DFT results

When MnC2O6 (space group P21/c) (spins ferromagnetic) is calculated with r2SCAN+D3(BJ), the largest atomic spin magnetic moment is 2.999 μ_B.

When Ti3WC4 (space group Pm-3m, cubic) is calculated with PBE, the volume per atom is 10.2 A^3/atom.

When Sn3HfTi2O9 (space group P4mm, tetragonal) is calculated with r2SCAN, the effective mass of electrons is 1.17 m_0.

When TiRh2Al (space group P4/mmm) is calculated with LDA, the D(E) averaged from about 0.2 eV below to about 0.2 eV above E_F is 0.805 states/eV per atom and the average band velocity magnitude at E_F is 3.060 10⁵ m/s.

When Hf2Zr3O10 (space group R-3m) (at 8 GPa) is calculated with PBE, the a-axis length is 3.569 Å, the c lattice constant is 43.71 Å, the ρ_calc is 8.167 g/cm3, the nearest-neighbor distance averaged over all atoms is 2.178 Å, the shortest O–neighbor distance in the first coordination shell is 2.167 Å and the largest O–ligand distance in the first coordination shell is 2.203 Å.

When IrCu (space group P-6m2, hexagonal) ((0001) in-plane biaxial strain of +0.75%) is calculated with PET-OMat-S (machine-learned potential) (remark: without LO-TO splitting), the ω_max(Γ) is 232 cm-1.

When β-Si3N4 (space group P63/m) (+0.5% biaxial strain in the (10-10) plane) is calculated with PBEsol, the volume per atom is 10.6 A^3/atom. Experiment gives unstrained Si3N4 (P63/m) a volume of 10.40 Å³/atom (295 K, diffraction).

When SnSTe (space group R3m, rhombohedral) is calculated with SevenNet-l3i5 (machine-learned potential) (remark: doubtful: it includes the strain energy of another functional's geometry), the formation energy is -0.03 eV/atom.

When ordered Mg0.5Zn0.5La3 (space group P4/mmm, tetragonal) is calculated with PET-OMAD-S (machine-learned potential), the C44 is 12.51 GPa.

When TaNi3 (space group Pmmn) (-3.6% uniaxial strain along [001]) is calculated with PBEsol, the D(E) averaged from about 0.2 eV below to about 0.2 eV above E_F is 0.618 states/eV per atom, the energy relative to the unstrained structure is 14.74 meV atom⁻¹ and the uniaxial stress σ (positive in tension) is -11.07 GPa.

When Li6SbBi (space group R-3m, rhombohedral) is calculated with RPBE, the effective mass of electrons is 0.34 m_0.

We ran PBEsol on Hf2ZrCN2 (space group Imm2) and found that its D(E) averaged from about 0.2 eV below to about 0.2 eV above E_F is 0.263 states/eV per atom.

We ran LDA on Y2Ga2AlInN6 (space group P1, triclinic) and found that its volume per atom is 13.3 A^3/atom.

When Li2TaNbO6 (space group R3, rhombohedral) ((11-20) in-plane biaxial strain of +1%) is calculated with CHGNet 0.3.0 (machine-learned potential), the volume per atom is 11.2 A^3/atom.

We ran PBEsol on HfSn2O6 (space group I4/mmm, tetragonal) and found that its volume per atom is 10.9 A^3/atom.

When wurtzite BeS is calculated with LDA, the volume per atom is 13.7 A^3/atom.

We ran PBEsol on PdNiSi2 (space group P4mm, tetragonal) (pressure: 1.5 GPa) and found that its D(E) averaged from about 0.2 eV below to about 0.2 eV above E_F is 0.281 states/eV per atom and its average band velocity magnitude at E_F is 6.394 10⁵ m/s.

When cubic perovskite KNbO3 (+2.4% [111] uniaxial strain, lateral dimensions fixed) is calculated with PBEsol, the lowest zone-center optical phonon frequency (negative if imaginary) is -232.1 cm-1, the mean electronic dielectric constant ε_∞ is 6.583, the direction-averaged n(0) is 2.566 and the n_e − n_o is 0.012. As measured, unstrained KNbO3 (Amm2) has a refractive index of 2.3. As measured, unstrained KNbO3 (Pm-3m) has an electronic permittivity of 4.69. As measured, unstrained KNbO3 (orthorhombic, Amm2) has a size of the birefringence of 0.1789 (single crystal, at 532 nm).

We ran LDA on WGeSi (space group Cmcm) (-1.6% uniaxial strain along [100]) and found that its a-axis length is 4.514 Å, its lattice parameter b is 7.990 Å, its c lattice constant is 4.591 Å, its ρ_calc is 11.41 g/cm3, its nearest-neighbor distance averaged over all atoms is 2.606 Å and its shortest W–neighbor distance in the first coordination shell is 2.596 Å.

When NbWMoS6 (space group Cm, monoclinic) ((010) in-plane biaxial strain of +3%) is calculated with r2SCAN+D3(BJ), the a-axis length is 12.56 Å, the lattice parameter b is 3.208 Å, the c lattice constant is 9.882 Å, the ρ_calc is 5.439 g/cm3, the nearest-neighbor distance averaged over all atoms is 2.419 Å and the shortest Mo–neighbor distance in the first coordination shell is 2.413 Å.

We ran LAK on La2TaNbO8 (space group P2, monoclinic) (constrained to the Lu2TaNbO8 lattice) and found that its calculated band gap is 4.30 eV.

When CsRbSr2I6 (space group P4/mmm, tetragonal) (pressure: 2 GPa) is calculated with HSE06@PBE, the calculated band gap is 4.49 eV.

When Ca3Zn6As3BiP2 (space group P31m, trigonal) (+1.6% [11-20] uniaxial strain, lateral dimensions fixed) is calculated with HSEsol, the calculated direct gap E_g,dir is 0.904 eV.

We ran PBE on CsCl-type LiCl and found that its ρ_calc is 2.011 g/cm3, its nearest-neighbor distance averaged over all atoms is 2.833 Å, its a-axis length is 3.271 Å and its minimum pair distance r_min around Li sites is 2.833 Å. In experiments on LiCl (Fm-3m), the density is 2.1 g/cm³ (given as relative density).